DFT results

In the lab, BiO4Ta (P-1) shows a band gap of 2.77 eV (powder, UV-visible diffuse reflectance). We ran r2SCAN meta-GGA on BiO4Ta (P2/c) and found that its calculated direct gap E_g^dir is 3.17 eV.